CdZnSe2 (space group P3m1) was studied in SCAN, where its theoretical band gap equals 1.18 eV. In the lab, CdZnSe2 (alloy, F-43m) shows a band gap of 2.1 eV (experimental value quoted from Adachi's 2009 compilation).
MgZnO2 (space group P-6m2) ((0001) plane strained biaxially by -2%) was studied in GW (G₀W₀@PBE), where its theoretical band gap equals 3.24 eV. Measurements on Mg0.5Zn0.5O (alloy) find a band gap of 4.5 eV (film).
RuNiSi2 (space group P4/mmm) was studied in r2SCAN, where its theoretical band gap equals 0.00 eV.
rock-salt AgCl (space group Fm-3m) (at 6 GPa) was studied in HSE06@PBE, where its theoretical band gap equals 2.36 eV. In experiments on AgCl (Fm-3m) at ambient pressure, the band gap is 3.2 eV (indirect).
BaAlSi (space group P-6m2) was studied in PBE, where its theoretical band gap equals 0.00 eV.
Within HSE06@PBE, Ba3SrCl8 (space group Pm-3m) is found to have a theoretical band gap of 6.42 eV.
Within PBE0@PBE, periclase (MgO) ((110) plane strained biaxially by +2%) is found to have a theoretical band gap of 6.76 eV. Experimentally, unstrained MgO (cubic, Fm-3m) has a band gap of 7.5 eV.
magnesite (MgCO3) (space group R-3c) (+0.5% biaxial strain in the (0001) plane) was studied in PBE+D4, where its theoretical band gap equals 4.97 eV.
HfB2 (space group P6/mmm) (on the lattice of AlB2) was studied in r2SCAN, where its theoretical band gap equals 0.00 eV. When unstrained HfB2 (P6/mmm) is measured, the band gap is 0 eV (a metal, no gap).
AlB2N2P (space group P3m1) was studied in HSEsol, where its theoretical band gap equals 0.76 eV.
Within HSE06, w-BN (space group P63mc) is found to have a theoretical band gap of 6.54 eV. Experiment gives BN (h-BN, P63/mmc) a band gap of 6.1 eV.
Within r2SCAN, SrRh2 (space group Fd-3m) is found to have a theoretical band gap of 0.00 eV. When it is measured, the band gap is 0 eV (C15, a metal, no gap).
Within TPSS, In2AlP2Sb (space group I-4m2) is found to have a theoretical band gap of 0.57 eV.
Within PBE, NiAs-type ZrTe (space group P63/mmc) is found to have a theoretical band gap of 0.00 eV.
Nowotny–Juza LiCdAs was studied in HSE06, where its theoretical band gap equals 0.80 eV.
NiAs-type IrSn ((0001) in-plane biaxial strain of +1.6%, no out-of-plane cell relaxation) was studied in PBEsol, where its theoretical band gap equals 0.00 eV.